Calculated properties

Within r2SCAN meta-GGA, Au3Ga [Imm2] is found to have a cell volume per atom of 17.4 A^3/atom.
tetragonal Ag₅ZrMg₄ [P4/mmm] was studied in r2SCAN meta-GGA, where its cell volume per atom equals 18.4 A^3/atom.
Ce(SH)2Br [P21/m] was studied in r2SCAN meta-GGA, where its cell volume per atom equals 20.2 A^3/atom.
Within r2SCAN meta-GGA, orthorhombic Ta₂TiP [Cmcm] is found to have a cell volume per atom of 16.2 A^3/atom.
Within r2SCAN meta-GGA, monoclinic In₃Pt₇ [C2/m] is found to have a cell volume per atom of 16.5 A^3/atom.
TlNb(PO4)2 [C2/m] was studied in r2SCAN meta-GGA, where its cell volume per atom equals 15.8 A^3/atom.
tetragonal MnKRbF₄ [I4mm] was studied in r²SCAN+U, where its cell volume per atom equals 17.1 A^3/atom.
orthorhombic Ga₂InAgBa [Imm2] was studied in r2SCAN meta-GGA, where its cell volume per atom equals 24.6 A^3/atom.
Within r2SCAN meta-GGA, hexagonal AlHfNi₂ [P6₃/mmc] is found to have a cell volume per atom of 14.2 A^3/atom.
Within r²SCAN+rVV10, monoclinic Ce₂LaK₃Se₆ [C2/m] is found to have a cell volume per atom of 31.4 A^3/atom.
Within r2SCAN meta-GGA, TlLuSiS4 [P212121] is found to have a cell volume per atom of 24.5 A^3/atom.
As measured, MnO(OH) (Pnma) has a volume of 8.72 Å³/atom (diffraction). α-manganese oxyhydroxide was studied in r²SCAN+U, where its cell volume per atom equals 8.8 A^3/atom.
tetragonal InRb₄AsCl₁₂ [P4/mmm] was studied in r²SCAN+rVV10, where its cell volume per atom equals 27.1 A^3/atom.
rhombohedral BiTl₅F₈ [R-3m] was studied in r2SCAN meta-GGA, where its cell volume per atom equals 24.4 A^3/atom.
Within r2SCAN meta-GGA, NiMnS3 [R-3] is found to have a cell volume per atom of 15.8 A^3/atom.
cubic IrRhMgGe [F-43m] was studied in r2SCAN meta-GGA, where its cell volume per atom equals 14.0 A^3/atom.
HfTeS4 [P2/m] was studied in r²SCAN+rVV10, where its cell volume per atom equals 23.7 A^3/atom.
Within r2SCAN meta-GGA, monoclinic Sn₂Zn₂Ca [P2₁/m] is found to have a cell volume per atom of 23.2 A^3/atom.
Within r2SCAN meta-GGA, monoclinic PbTl₂Fr₂ [C2/c] is found to have a cell volume per atom of 47.6 A^3/atom.
orthorhombic CoY₂P [Amm2] was studied in r2SCAN meta-GGA, where its cell volume per atom equals 20.6 A^3/atom.
monoclinic NiSi₃ [P2₁/m] was studied in r2SCAN meta-GGA, where its cell volume per atom equals 14.0 A^3/atom.
Within r2SCAN meta-GGA, orthorhombic BiPd₆Mg₅ [Cmmm] is found to have a cell volume per atom of 16.6 A^3/atom.
Within r²SCAN+rVV10, trigonal PaGaLiCl₆ [P-31c] is found to have a cell volume per atom of 27.6 A^3/atom.
Measurements on C6H3Br3N2 (Pca21) find a volume of 15.49 Å³/atom (173 K, diffraction). C6H3Br3N2 [Pca21] was studied in r²SCAN+rVV10, where its cell volume per atom equals 14.9 A^3/atom.